Formula, Symmetry, measured, Functional, Result
stetindite (cerium(IV) orthosilicate), -, -, Boltzmann equation in r²SCAN, "fractional contribution of intermode tunnelling to κph at T = 300 K from the phonon Boltzmann equation in r2SCAN 3.00 %; ratio of κL in the most conductive direction to that in the least conductive at 300 K (Boltzmann transport, r²SCAN) 1.26; r2SCAN BTE phonon thermal conductivity κph in the direction of poorest heat conduction at 300 K 10.29 W/(m K); average frequency-normalised phonon broadening at 300 K at the r2SCAN level 1.2 %; mean phonon thermal conductivity at 300 K calculated with the r2SCAN functional 11.2 W/(m K)"
AlRuO4, P21/c, -, Boltzmann equation in r²SCAN, "fractional contribution of intermode tunnelling to κph at T = 300 K from the phonon Boltzmann equation in r2SCAN 1.25 %; mean relative phonon linewidth at 300 K (BTE, r2SCAN) 0.92 %"
Sc4Ga2O, I4/mmm, -, Boltzmann equation in r²SCAN, "fractional contribution of intermode tunnelling to κph at T = 300 K from the phonon Boltzmann equation in r2SCAN 2.29 %; mean relative phonon linewidth at 300 K (BTE, r2SCAN) 1.28 %"
CuScS2, P3m1, -, Boltzmann equation in r²SCAN, "fractional contribution of intermode tunnelling to κph at T = 300 K from the phonon Boltzmann equation in r2SCAN 3.57 %; ratio of κL in the most conductive direction to that in the least conductive at 300 K (Boltzmann transport, r²SCAN) 1.34; r2SCAN BTE phonon thermal conductivity κph in the direction of poorest heat conduction at 300 K 3.60 W/(m K); mean relative phonon linewidth at 300 K (BTE, r2SCAN) 3.28 %; mean phonon thermal conductivity at 300 K calculated with the r2SCAN functional 4.42 W/(m K)"
antiperovskite Sr3SbN, Pm-3m, -, Boltzmann equation in r²SCAN+rVV10, "fractional contribution of intermode tunnelling to κph at T = 300 K from the phonon Boltzmann equation in r2SCAN 7.15 %; ratio of κL in the most conductive direction to that in the least conductive at 300 K (Boltzmann transport, r²SCAN) 1.00; r2SCAN BTE phonon thermal conductivity κph in the direction of poorest heat conduction at 300 K 2.78 W/(m K); mean relative phonon linewidth at 300 K (BTE, r2SCAN) 3.39 %; isotropic average of the lattice thermal conductivity tensor at 300 K (Boltzmann transport, r2SCAN meta-GGA) 2.78 W/(m K)"
Mg4TeSe2S, P-4m2, -, Boltzmann equation in r²SCAN, "fractional contribution of intermode tunnelling to κph at T = 300 K from the phonon Boltzmann equation in r2SCAN 0.66 %; ratio of κL in the most conductive direction to that in the least conductive at 300 K (Boltzmann transport, r²SCAN) 1.80; r2SCAN BTE phonon thermal conductivity κph in the direction of poorest heat conduction at 300 K 6.86 W/(m K); average frequency-normalised phonon broadening at 300 K at the r2SCAN level 0.8 %; isotropic average of the lattice thermal conductivity tensor at 300 K (Boltzmann transport, r2SCAN meta-GGA) 10.52 W/(m K)"
Gd2ZrO5, Cmcm, -, Boltzmann equation in r²SCAN, "fractional contribution of intermode tunnelling to κph at T = 300 K from the phonon Boltzmann equation in r2SCAN 3.83 %; mean relative phonon linewidth at 300 K (BTE, r2SCAN) 2.04 %"
YSiH, Cmcm, -, Boltzmann equation in r²SCAN, "fractional contribution of intermode tunnelling to κph at T = 300 K from the phonon Boltzmann equation in r2SCAN 0.43 %; mean relative phonon linewidth at 300 K (BTE, r2SCAN) 0.69 %"
InNbO4 (indium orthoniobate), P2/c, -, Boltzmann equation in r²SCAN, "fractional contribution of intermode tunnelling to κph at T = 300 K from the phonon Boltzmann equation in r2SCAN 3.94 %; ratio of κL in the most conductive direction to that in the least conductive at 300 K (Boltzmann transport, r²SCAN) 1.81; r2SCAN BTE phonon thermal conductivity κph in the direction of poorest heat conduction at 300 K 6.84 W/(m K); average frequency-normalised phonon broadening at 300 K at the r2SCAN level 1.7 %; mean phonon thermal conductivity at 300 K calculated with the r2SCAN functional 9.78 W/(m K)"
AgCoF6, P-1, -, Boltzmann equation in r²SCAN, fractional contribution of intermode tunnelling to κph at T = 300 K from the phonon Boltzmann equation in r2SCAN 8.17 %; average frequency-normalised phonon broadening at 300 K at the r2SCAN level 3.6 %
NaScTe2, R-3m, -, Boltzmann equation in r²SCAN, "fractional contribution of intermode tunnelling to κph at T = 300 K from the phonon Boltzmann equation in r2SCAN 3.20 %; ratio of κL in the most conductive direction to that in the least conductive at 300 K (Boltzmann transport, r²SCAN) 2.36; r2SCAN BTE phonon thermal conductivity κph in the direction of poorest heat conduction at 300 K 1.41 W/(m K); mean relative phonon linewidth at 300 K (BTE, r2SCAN) 3.01 %; mean phonon thermal conductivity at 300 K calculated with the r2SCAN functional 2.68 W/(m K)"
Ca2V2O7 (calcium pyrovanadate), P-1, -, Boltzmann equation in r²SCAN, "fractional contribution of intermode tunnelling to κph at T = 300 K from the phonon Boltzmann equation in r2SCAN 23.17 %; ratio of κL in the most conductive direction to that in the least conductive at 300 K (Boltzmann transport, r²SCAN) 1.58; κ_lat along the lowest-conductivity axis (T = 300 K, r²SCAN) 2.01 W/(m K); mean relative phonon linewidth at 300 K (BTE, r2SCAN) 3.34 %; isotropic average of the lattice thermal conductivity tensor at 300 K (Boltzmann transport, r2SCAN meta-GGA) 2.46 W/(m K)"
kesterite Cu2BeSnSe4, -, -, Boltzmann equation in r²SCAN+rVV10, "fractional contribution of intermode tunnelling to κph at T = 300 K from the phonon Boltzmann equation in r2SCAN 1.43 %; ratio of κL in the most conductive direction to that in the least conductive at 300 K (Boltzmann transport, r²SCAN) 1.01; r2SCAN BTE phonon thermal conductivity κph in the direction of poorest heat conduction at 300 K 6.49 W/(m K); mean relative phonon linewidth at 300 K (BTE, r2SCAN) 1.53 %; isotropic average of the lattice thermal conductivity tensor at 300 K (Boltzmann transport, r2SCAN meta-GGA) 6.53 W/(m K); direction-averaged lattice thermal conductivity κL for 20 nm grains at 300 K from dispersion-corrected r2SCAN 1.55 W/(m K)"
Mg2Si2AsP3, C2, -, Boltzmann equation in r²SCAN, "fractional contribution of intermode tunnelling to κph at T = 300 K from the phonon Boltzmann equation in r2SCAN 0.54 %; ratio of κL in the most conductive direction to that in the least conductive at 300 K (Boltzmann transport, r²SCAN) 1.21; r2SCAN BTE phonon thermal conductivity κph in the direction of poorest heat conduction at 300 K 18.44 W/(m K); mean relative phonon linewidth at 300 K (BTE, r2SCAN) 0.62 %; isotropic average of the lattice thermal conductivity tensor at 300 K (Boltzmann transport, r2SCAN meta-GGA) 19.93 W/(m K); isotropically averaged lattice contribution to the thermal conductivity for a crystallite size of 20 nm at 300 K (DFT, r2SCAN) 4.23 W/(m K)"
LaGaOSe2, Pca21, -, Boltzmann equation in r²SCAN, "fractional contribution of intermode tunnelling to κph at T = 300 K from the phonon Boltzmann equation in r2SCAN 4.23 %; ratio of κL in the most conductive direction to that in the least conductive at 300 K (Boltzmann transport, r²SCAN) 2.53; r2SCAN BTE phonon thermal conductivity κph in the direction of poorest heat conduction at 300 K 2.07 W/(m K); mean relative phonon linewidth at 300 K (BTE, r2SCAN) 1.59 %; isotropic average of the lattice thermal conductivity tensor at 300 K (Boltzmann transport, r2SCAN meta-GGA) 3.93 W/(m K); isotropically averaged lattice contribution to the thermal conductivity for a crystallite size of 20 nm at 300 K (DFT, r2SCAN) 1.75 W/(m K)"
InAlSb2, P-4m2, -, Boltzmann equation in r²SCAN+rVV10, "fractional contribution of intermode tunnelling to κph at T = 300 K from the phonon Boltzmann equation in r2SCAN 0.28 %; ratio of κL in the most conductive direction to that in the least conductive at 300 K (Boltzmann transport, r²SCAN) 1.26; r2SCAN BTE phonon thermal conductivity κph in the direction of poorest heat conduction at 300 K 13.75 W/(m K); mean relative phonon linewidth at 300 K (BTE, r2SCAN) 0.57 %; isotropic average of the lattice thermal conductivity tensor at 300 K (Boltzmann transport, r2SCAN meta-GGA) 16.18 W/(m K)"
columbite-type cadmium metavanadate, -, -, Boltzmann equation in r²SCAN, "fractional contribution of intermode tunnelling to κph at T = 300 K from the phonon Boltzmann equation in r2SCAN 20.00 %; ratio of κL in the most conductive direction to that in the least conductive at 300 K (Boltzmann transport, r²SCAN) 2.13; r2SCAN BTE phonon thermal conductivity κph in the direction of poorest heat conduction at 300 K 2.00 W/(m K); mean relative phonon linewidth at 300 K (BTE, r2SCAN) 2.80 %; isotropic average of the lattice thermal conductivity tensor at 300 K (Boltzmann transport, r2SCAN meta-GGA) 2.91 W/(m K)"
Mg4CdS5, I-4m2, -, Boltzmann equation in r²SCAN, "fractional contribution of intermode tunnelling to κph at T = 300 K from the phonon Boltzmann equation in r2SCAN 1.12 %; ratio of κL in the most conductive direction to that in the least conductive at 300 K (Boltzmann transport, r²SCAN) 2.55; r2SCAN BTE phonon thermal conductivity κph in the direction of poorest heat conduction at 300 K 5.96 W/(m K); mean relative phonon linewidth at 300 K (BTE, r2SCAN) 0.93 %; mean phonon thermal conductivity at 300 K calculated with the r2SCAN functional 12.1 W/(m K)"
SrCu2GeSe4, Ama2, -, Boltzmann equation in r²SCAN, "fractional contribution of intermode tunnelling to κph at T = 300 K from the phonon Boltzmann equation in r2SCAN 15.00 %; ratio of κL in the most conductive direction to that in the least conductive at 300 K (Boltzmann transport, r²SCAN) 1.48; r2SCAN BTE phonon thermal conductivity κph in the direction of poorest heat conduction at 300 K 1.00 W/(m K); mean relative phonon linewidth at 300 K (BTE, r2SCAN) 4.40 %; mean phonon thermal conductivity at 300 K calculated with the r2SCAN functional 1.31 W/(m K)"
Ti3GeO8, C222, -, Boltzmann equation in r²SCAN, "fractional contribution of intermode tunnelling to κph at T = 300 K from the phonon Boltzmann equation in r2SCAN 7.00 %; ratio of κL in the most conductive direction to that in the least conductive at 300 K (Boltzmann transport, r²SCAN) 1.46; κ_lat along the lowest-conductivity axis (T = 300 K, r²SCAN) 8.84 W/(m K); mean relative phonon linewidth at 300 K (BTE, r2SCAN) 2.60 %; isotropic average of the lattice thermal conductivity tensor at 300 K (Boltzmann transport, r2SCAN meta-GGA) 11.51 W/(m K)"
K2MgS2, Ibam, -, Boltzmann equation in r²SCAN, "fractional contribution of intermode tunnelling to κph at T = 300 K from the phonon Boltzmann equation in r2SCAN 13.06 %; ratio of κL in the most conductive direction to that in the least conductive at 300 K (Boltzmann transport, r²SCAN) 1.98; κ_lat along the lowest-conductivity axis (T = 300 K, r²SCAN) 1.16 W/(m K); mean relative phonon linewidth at 300 K (BTE, r2SCAN) 3.65 %; isotropic average of the lattice thermal conductivity tensor at 300 K (Boltzmann transport, r2SCAN meta-GGA) 1.64 W/(m K)"
La4PtSe3, Cmmm, -, Boltzmann equation in r²SCAN+rVV10, "fractional contribution of intermode tunnelling to κph at T = 300 K from the phonon Boltzmann equation in r2SCAN 1.52 %; mean relative phonon linewidth at 300 K (BTE, r2SCAN) 0.69 %"
YSc3S6, R-3, -, Boltzmann equation in r²SCAN+rVV10, "fractional contribution of intermode tunnelling to κph at T = 300 K from the phonon Boltzmann equation in r2SCAN 13.30 %; ratio of κL in the most conductive direction to that in the least conductive at 300 K (Boltzmann transport, r²SCAN) 1.13; r2SCAN BTE phonon thermal conductivity κph in the direction of poorest heat conduction at 300 K 3.08 W/(m K); mean relative phonon linewidth at 300 K (BTE, r2SCAN) 2.16 %; r²SCAN+rVV10 κl,avg at T = 300 K 3.21 W/(m K)"
Cu2MgIn2S5, Cm, -, Boltzmann equation in r²SCAN, "fractional contribution of intermode tunnelling to κph at T = 300 K from the phonon Boltzmann equation in r2SCAN 2.64 %; ratio of κL in the most conductive direction to that in the least conductive at 300 K (Boltzmann transport, r²SCAN) 1.22; r2SCAN BTE phonon thermal conductivity κph in the direction of poorest heat conduction at 300 K 5.11 W/(m K); mean relative phonon linewidth at 300 K (BTE, r2SCAN) 2.91 %; isotropic average of the lattice thermal conductivity tensor at 300 K (Boltzmann transport, r2SCAN meta-GGA) 5.53 W/(m K)"
Al2SiTe, I-42d, -, Boltzmann equation in r²SCAN+rVV10, "fractional contribution of intermode tunnelling to κph at T = 300 K from the phonon Boltzmann equation in r2SCAN 0.68 %; ratio of κL in the most conductive direction to that in the least conductive at 300 K (Boltzmann transport, r²SCAN) 1.11; r2SCAN BTE phonon thermal conductivity κph in the direction of poorest heat conduction at 300 K 14.95 W/(m K); mean relative phonon linewidth at 300 K (BTE, r2SCAN) 0.68 %; isotropic average of the lattice thermal conductivity tensor at 300 K (Boltzmann transport, r2SCAN meta-GGA) 16.09 W/(m K)"
hafnon (hafnium(IV) silicate), -, "thermal conductivity = 13.3 W/(m K) (polycrystal, 97.6% dense, 303 K, laser flash and hot disk)", Boltzmann equation in r²SCAN, "fractional contribution of intermode tunnelling to κph at T = 300 K from the phonon Boltzmann equation in r2SCAN 1.60 %; r2SCAN anisotropy ratio (max/min) of the lattice thermal conductivity κL at 300 K 1.15; κ_lat along the lowest-conductivity axis (T = 300 K, r²SCAN) 19.34 W/(m K); average frequency-normalised phonon broadening at 300 K at the r2SCAN level 1.0 %; isotropic average of the lattice thermal conductivity tensor at 300 K (Boltzmann transport, r2SCAN meta-GGA) 20.31 W/(m K)"
LiGe3SbTe5, R3m, -, Boltzmann equation in r²SCAN, "fractional contribution of intermode tunnelling to κph at T = 300 K from the phonon Boltzmann equation in r2SCAN 27.79 %; ratio of κL in the most conductive direction to that in the least conductive at 300 K (Boltzmann transport, r²SCAN) 3.26; κ_lat along the lowest-conductivity axis (T = 300 K, r²SCAN) 0.342 W/(m K); mean relative phonon linewidth at 300 K (BTE, r2SCAN) 7.24 %; isotropic average of the lattice thermal conductivity tensor at 300 K (Boltzmann transport, r2SCAN meta-GGA) 0.86 W/(m K)"
AgIn2AsS2, I-4m2, -, Boltzmann equation in r²SCAN+rVV10, "fractional contribution of intermode tunnelling to κph at T = 300 K from the phonon Boltzmann equation in r2SCAN 6.58 %; ratio of κL in the most conductive direction to that in the least conductive at 300 K (Boltzmann transport, r²SCAN) 2.70; r2SCAN BTE phonon thermal conductivity κph in the direction of poorest heat conduction at 300 K 0.67 W/(m K); mean relative phonon linewidth at 300 K (BTE, r2SCAN) 3.18 %; isotropic average of the lattice thermal conductivity tensor at 300 K (Boltzmann transport, r2SCAN meta-GGA) 1.42 W/(m K)"
tetragonal AISe, -, thermal conductivity = 3 W/(m K) (298 K), Boltzmann equation in r²SCAN, "fractional contribution of intermode tunnelling to κph at T = 300 K from the phonon Boltzmann equation in r2SCAN 13.07 %; r2SCAN anisotropy ratio (max/min) of the lattice thermal conductivity κL at 300 K 1.01; κ_lat along the lowest-conductivity axis (T = 300 K, r²SCAN) 0.84 W/(m K); average frequency-normalised phonon broadening at 300 K at the r2SCAN level 6.4 %; isotropic average of the lattice thermal conductivity tensor at 300 K (Boltzmann transport, r2SCAN meta-GGA) 0.85 W/(m K)"
Ag6MnTaSe8, F-43m, -, Boltzmann equation in r²SCAN, fractional contribution of intermode tunnelling to κph at T = 300 K from the phonon Boltzmann equation in r2SCAN 10.69 %; average frequency-normalised phonon broadening at 300 K at the r2SCAN level 4.9 %
KAsO3 (potassium metaarsenate), P-1, -, Boltzmann equation in r²SCAN, "fractional contribution of intermode tunnelling to κph at T = 300 K from the phonon Boltzmann equation in r2SCAN 49.84 %; ratio of κL in the most conductive direction to that in the least conductive at 300 K (Boltzmann transport, r²SCAN) 1.36; r2SCAN BTE phonon thermal conductivity κph in the direction of poorest heat conduction at 300 K 0.49 W/(m K); mean relative phonon linewidth at 300 K (BTE, r2SCAN) 7.27 %; mean phonon thermal conductivity at 300 K calculated with the r2SCAN functional 0.563 W/(m K)"
Ce3Pt3Sb4, I-43d, -, Boltzmann equation in r²SCAN, "fractional contribution of intermode tunnelling to κph at T = 300 K from the phonon Boltzmann equation in r2SCAN 6.72 %; ratio of κL in the most conductive direction to that in the least conductive at 300 K (Boltzmann transport, r²SCAN) 1.00; r2SCAN BTE phonon thermal conductivity κph in the direction of poorest heat conduction at 300 K 2.23 W/(m K); mean relative phonon linewidth at 300 K (BTE, r2SCAN) 1.22 %; mean phonon thermal conductivity at 300 K calculated with the r2SCAN functional 2.23 W/(m K)"